When GaBO₂S [Ima2] is calculated with PET-MAD-S 1.6 (machine-learned potential), the atomic volume is 13.4 A^3/atom.
We ran PET-OMat-S+D3(BJ) (machine-learned potential) on KNaNiF₄ (potassium sodium nickel fluoride) [I4mm] (+1% uniaxial deformation along [110]) and found that its atomic volume is 14.2 A^3/atom.
When InAlAsSb [Pmm2] (biaxially strained by -0.75% in the (100) plane) is calculated with SevenNet-0+D3(BJ) (machine-learned potential) (remark: without LO-TO splitting), the top zone-centre optical mode is 311 cm^-1.
When Pb₂MnHgO₄ (lead manganese mercury oxide) [P4/mmm] (under an applied pressure of 5 GPa) is calculated with mBJ, the maximum local spin moment is 2.498 Bohr magnetons.
We ran PBEsol on CuAu-ordered GaAs₀.₅Sb₀.₅ (with the lattice vectors of In₂AsSb) and found that its N(E) within ~0.2 eV of E_F is 0.426 states/eV per atom.
When InAlP2 [P3m1] is calculated with GW (G₀W₀@PBE), the computed E_g (direct) is 2.360 eV. In experiments on Al0.5In0.5P (alloy, F-43m), the smallest direct gap is 2.69 eV (film, 5 K).
When ordered Zr₀.₅Ti₀.₅O₂ [F-43m] is calculated with PBEsol, the theoretical density is 2.059 g/cm³, the lattice constant a is 8.686 Å and the mean distance between the zirconium site and the 4 closest atoms is 1.953 Å. Experimentally, Zr0.5Ti0.5O2 (orthorhombic, Pbcn) has a density of 5.15 g/cm³ (theoretical density from unit cell).
When CaMnF₄ (calcium manganese fluoride) [I4/mcm] (biaxially strained by -1.2% in the (001) plane) is calculated with SevenNet-l3i5 (machine-learned potential) (remark: without LO-TO splitting), the top zone-centre optical mode is 407 cm^-1.
We ran r2SCAN on SnHgSe₂ (tin mercury selenide) [P4/mmm] (under an applied pressure of 1.5 GPa) and found that its lattice constant a is 4.118 Å, its unit-cell parameter c is 5.822 Å, its theoretical density is 8.028 g/cm³, its mean nearest-neighbour distance is 2.911 Å and its mean distance between the tin site and the 6 closest atoms is 2.911 Å.
We ran HSE06@PBE on an ultrathin sheet of germanium(II) telluride (under an in-plane biaxial strain of -1%) and found that its computed E_g is 1.06 eV.
We ran LDA on CdCl2-type nickelous chloride (biaxially strained by -2% in the (0001) plane) and found that its frequency of the lowest Γ-point optical mode (negative values denote imaginary frequencies) is 186.8 cm^-1.
We ran HSE06 on Pb₂HfTiO₆ (lead hafnium titanium oxide) [Pmm2] and found that its computed E_g (direct) is 3.645 eV.
We ran PBE on Ba₃ZnP₂S [P4/mmm] and found that its atomic volume is 34.0 A^3/atom.
When BaHfO₂ (barium hafnium oxide) [R3m] is calculated with WC, the ⟨v_F⟩ is 1.977 10⁵ m/s.
When wurtzite indium monoarsenide [P6₃mc] (biaxially strained by +1% in the (0001) plane) is calculated with GFN1-xTB (tight binding), the E_strain is 1.544 meV/atom and the direction-averaged in-plane stress σ_ip (positive for tension) is 0.883 GPa.
When SrCaRu₂O₆ (strontium calcium ruthenium oxide) [I-42m] is calculated with PBEsol, the atomic volume is 11.6 A^3/atom.